* Al4 C5 Zr2 (R$\bar{3}$m): r2SCAN+D4 volume 11.9 A^3/atom; vs measured: Al4 C5 Zr2 (R3m): volume = 11.86 Å³/atom (diffraction)